Calculated properties

Calculations on BiCdCaK2Sb (I212121, #24) with mTASK yield an electron effective mass of 0.23 electron masses. Calculations on Cr4NbTi (F-43m, #216) with DFT-PBEsol yield a volume of 13.2 Å³ per atom. Calculations on AlAg8 (I4/mmm, #139) (under biaxial strain of +1.5% in the (110) plane) with hybrid DFT (HSE06) yield a density of states within about 0.2 eV of the Fermi level of 0.241 states/eV per atom, an energy relative to the unstrained cell of 2.267 meV/atom and a mean in-plane stress, positive in tension of 1.217 GPa. Calculations on AlInCaCl6 (P312, #149) with hybrid DFT (HSE06) yield a calculated band gap of 4.62 eV. With DFT (r2SCAN), we obtain for CuAgCs2Te2 (Amm2, #38) a volume of 36.0 Å³ per atom. Calculations on CuGaC4P3N (R3m) with DFT-PBEsol (remark: doubtful: it relaxed to a cell whose proportions differ from the given one's by over 8%) yield a hole mass (harmonic mean over directions) of 2.112 m_e, a shear modulus (Hill average) of 3.79 GPa, a Young's modulus (Hill average) of 10.46 GPa, a highest zone-centre vibration of the computed cell of 2254 cm⁻¹, an energy of mixing from CuGaC4N4 and CuGaC4P4 in the P-43m structure of -28.13 meV/atom and a Poisson's ratio (Hill average) of 0.379. Calculations on Cu3Rh (Pmm2, #25) with DFT (r2SCAN) yield an electron-phonon coupling constant λ of 0.283 and an electrons' mean free path at 300 K of 9.357 nm. Calculations on Ta2P3 (P-6m2) (on the lattice of Mo2P3) with HISS+SOC yield a calculated band gap of 0.00 eV. With HSE06+D3(BJ), we obtain for LiSO3F (C2/m, #12) (under biaxial strain of +0.75% in the (001) plane) a volume of 12.7 Å³ per atom. As measured, unstrained LiSO3F (C2/m) has a volume of 13.50 Å³/atom (diffraction). Calculations on ScTi2Si2 (P4/mbm) with PET-MAD-S 1.6 (machine-learned potential) yield a bulk modulus of 115 GPa. Calculations on RbKBr2F2 (Cmcm) (+1.5% biaxial strain in the (100) plane) with DFT-PBEsol yield a lowest optical phonon at the zone centre (negative if imaginary) of 38.16 cm⁻¹, a mean electronic relative permittivity of 2.815 and a long-wavelength refractive index (mean over directions) of 1.678. With MACE-MPA-0 (machine-learned potential), we obtain for Cu2LuLaO2Se2 (P4mm, #99) a volume of 17.5 Å³ per atom. Calculations on CdSrBaB2O6 (Cm, #8) with DFT-PBEsol yield a calculated band gap of 3.19 eV. With hybrid DFT (HSE06), we obtain for Al3Ru4W (I4/mmm, #139) a calculated band gap of 0.00 eV. With PET-OMat-S (machine-learned potential), we obtain for MgCd3Zn2Se6 (P3m1) (+2.4% biaxial strain in the (11-20) plane) (remark: without LO-TO splitting) a highest zone-center phonon of 282 cm⁻¹. With r2SCAN+rVV10, we obtain for CdPb3SSe3 (Imm2, #44) (under biaxial strain of +0.5% in the (001) plane) a lattice constant a of 4.123 Å, a lattice constant b of 8.592 Å, a lattice constant c of 12.23 Å, a density of 7.689 g/cm³, a mean distance to the nearest neighbour of 2.775 Å and a shortest distance from Pb to its first shell of neighbours of 2.689 Å. With DFT (LDA), we obtain for RuZr4 (I4/m, #87) (remark: doubtful: it includes the strain energy of another functional's geometry) a formation energy of -0.24 eV per atom. With hybrid DFT (HSE06), we obtain for PdCaAs (P-6m2, #187) (remark: doubtful: it includes the strain energy of another functional's geometry) a formation energy of -1.08 eV per atom. With hybrid DFT (HSE06), we obtain for AuCrSe4 (P2/m, #10) a calculated band gap of 0.60 eV. With hybrid DFT (HSE06), we obtain for LaAg4Ba (F-43m, #216) a calculated band gap of 0.00 eV. Calculations on AlInPAs (Pmm2, #25) (uniaxial strain ε = +1.5% along [001]) with GFN1-xTB (tight binding) yield an energy relative to the unstrained cell of 0.617 meV/atom and a uniaxial stress, positive in tension of 0.575 GPa. Calculations on Pb2Y5O12 (C2/m, #12) with hybrid DFT (HSE06) yield a density of states within about 0.4 eV of the Fermi level of 0.459 states/eV per atom. With MGGAC, we obtain for In4BAs5 (R3m, #160) a density of states within about 0.2 eV of the Fermi level of 0.035 states/eV per atom. With HSE06+D3(BJ), we obtain for TaNbSe (P4/nmm) a volume of 17.1 Å³ per atom. With SCAN, we obtain for Mo4TiSc (F-43m, #216) (constrained to the ScHfMo4 lattice) a density of states within about 0.2 eV of the Fermi level of 0.791 states/eV per atom. With DFT (r2SCAN), we obtain for pyrite-type RuS2 (under an applied pressure of 6 GPa) a bulk modulus of 212 GPa. With DFT (r2SCAN), we obtain for GaAu2Y3 (P4/mmm, #123) a formation energy of -0.85 eV per atom. With rVV10, we obtain for Pb2CdAs2 (R-3m, #166) (constrained to the CdSn2As2 lattice) a lowest optical phonon at the zone centre (negative if imaginary) of 50.07 cm⁻¹. With DFT-PBEsol, we obtain for AgCu (Pm-3m) (remark: doubtful) a mean Fermi velocity of 10.63 10⁵ m/s. Calculations on CuAg2SbS4 (I-42m, #121) with WC yield a lowest optical phonon at the zone centre (negative if imaginary) of 37.72 cm⁻¹. Calculations on Zn2Be2Se3S (Cm, #8) with DFT (r2SCAN) (remark: doubtful) yield an electron effective mass of 0.49 electron masses. With DFT-PBEsol, we obtain for HfYN2 (R-3m, #166) a density of states within about 0.2 eV of the Fermi level of 0.218 states/eV per atom, a mean Fermi velocity of 9.018 10⁵ m/s, a shear modulus (Hill average) of 165.0 GPa, a Young's modulus (Hill average) of 397.8 GPa, an elastic constant C11 of 436.2 GPa and an elastic constant C12 of 107.4 GPa.